First-principles data

At the HSE06@PBE level, a BaAg2SnSe4(010) slab (space group I222) (7.7 Å thick) shows a theoretical minimum direct band gap of 2.436 eV.

According to HSE06@PBE, Cd2SSe (space group R3m) has a theoretical minimum direct band gap of 1.542 eV.

When bulk InN (P63mc) is measured, the band gap is 0.67 eV (direct). According to r2SCAN+D3(BJ), the (11-20) facet of InN (indium mononitride) (9.0 Å thick) has a theoretical minimum direct band gap of 0.612 eV.

At the HSE06@PBE level, a monoclinic disilver carbonate(001) slab (14.8 Å thick) shows a theoretical minimum direct band gap of 2.232 eV.

At the PBE0@PBE level, an InAlS3(11-20) slab (space group R3c) (9.4 Å thick) shows a theoretical minimum direct band gap of 3.112 eV.

As measured, bulk Si3N4 (cubic spinel, Fd-3m) has a band gap of 4.8 eV (powder, soft X-ray absorption and emission spectroscopy). At the HSEsol level, a beta-trisilicon tetranitride(0001) slab (7.3 Å thick) shows a theoretical minimum direct band gap of 3.247 eV.

According to PBE0@PBE, the (110) surface of HfSnS4 (space group I41/a) (8.8 Å film) has a theoretical minimum direct band gap of 2.441 eV.

At the PBE0@PBE level, a sheet of ZrPtS2Se2 (space group Pm) (2 layers) shows a theoretical minimum direct band gap of 2.210 eV.

At the RPBE+D3 level, a two-dimensional (2D) nanosheet of SnSSe (space group P3m1) (3 layers thick) shows a theoretical minimum direct band gap of 1.177 eV.

Experiment gives HfO2 (monoclinic, P21/c) a smallest direct gap of 5.61 eV (powder, 300 K, diffuse reflectance). At the HSE06@PBE level, HfO2 (hafnium(IV) oxide) (space group P42/nmc) shows a theoretical minimum direct band gap of 6.606 eV.

At the HSE06@PBE level, Sn3SiS8 (space group C2/m) shows a theoretical minimum direct band gap of 1.996 eV.

Experiment gives CdSe (P63mc) a band gap of 1.7 eV (300 K). At the GLLB-SC level, wurtzite cadmium(II) selenide shows a theoretical minimum direct band gap of 1.521 eV.

At the HSE06@PBE level, Sn3Ge3SeS2Te3 (space group Cm) shows a theoretical minimum direct band gap of 0.276 eV.

At the SCAN level, the (010) facet of MgGeAs2 (magnesium germanium diarsenide) (space group Pna21) (4.2 Å thick) shows a theoretical minimum direct band gap of 1.442 eV.

According to GGA-PBEsol, an In3Ga2Sb5(100) slab (space group C2) (15.1 Å thick) has a theoretical minimum direct band gap of 0.704 eV.

In the lab, SnO (P4/nmm) shows a smallest direct gap of 2.5 eV. At the vdW-DF level, α-tin(II) oxide (space group P4/nmm) (remark: doubtful: it relaxed to a cell whose proportions differ from the given one's by over 8%) shows a theoretical minimum direct band gap of 1.766 eV.

According to r²SCAN, Sr2PdO3 (space group Immm) has a theoretical minimum direct band gap of 0.888 eV.

According to PBE0@PBE, the (110) facet of HfSiO4 (hafnium(IV) silicate) (space group F-43m) (11.7 Å thick) has a theoretical minimum direct band gap of 3.409 eV.

According to revPBE, Cs2LiVS4 (space group Fddd) has a theoretical minimum direct band gap of 1.649 eV.

Experimentally, bulk Sr2MgWO6 (I4/m) has an optical gap of 3.6 eV (onset of absorption, approximate). According to GGA-PBEsol, a tetragonal strontium magnesium tungstate(100) slab (5.5 Å thick) has a theoretical minimum direct band gap of 2.800 eV.

At the PBE0@PBE level, the (110) surface of LaNO4 (space group I41/amd) (10.0 Å film) shows a theoretical minimum direct band gap of 6.063 eV.

Experiment gives BiInS3 (Pnma) a band gap of 1.3 eV (film, 500 nm, optical absorption). According to GGA-PBEsol, a BiInS3(010) slab (space group P21/m) (3.9 Å thick) has a theoretical minimum direct band gap of 2.213 eV.

At the HSE level, a rock-salt calcium monotelluride(110) slab (6.7 Å thick) shows a theoretical minimum direct band gap of 1.677 eV.

According to GGA-PBE, a SnSiO4(010) slab (space group Cmmm) (12.9 Å thick) has a theoretical minimum direct band gap of 1.630 eV.

In the lab, bulk TaNO (P21/c) shows a smallest direct gap of 2.67 eV (powder, optical). According to HSE06@PBE, a baddeleyite-type TaNO(001) slab (7.6 Å thick) has a theoretical minimum direct band gap of 3.162 eV.

Measurements on LaLuO3 (Pnma) find an optical gap of 5.6 eV (at an unstated temperature, on a single crystal). According to PBE0@PBE, the (001) surface of LaLuO3 (space group P21/m) (13.3 Å film) has a theoretical minimum direct band gap of 4.955 eV.

According to HSE06@PBE, a B3Al2As5(100) slab (space group C2) (12.4 Å thick) has a theoretical minimum direct band gap of 1.467 eV.

According to PBE0@PBE, the (010) surface of Mg2CdO3 (space group Immm) (4.5 Å film) has a theoretical minimum direct band gap of 3.849 eV.

According to HSEsol, FeSbAs (space group Pmn21) (remark: doubtful: the step to a band edge, which was taken from another method's bands, may not hold here) has a theoretical minimum direct band gap of 1.552 eV.

According to GGA-PBEsol, HfZrO4 (hafnium zirconate) (space group I41/a) has a theoretical minimum direct band gap of 4.241 eV.

According to GGA-PBEsol, a SnGe2SeTe2(11-20) slab (space group P3m1) (4.2 Å thick) has a theoretical minimum direct band gap of 0.723 eV.

At the HSEsol level, an Y2GaInN4(11-20) slab (space group R-3m) (5.0 Å thick) shows a theoretical minimum direct band gap of 0.764 eV.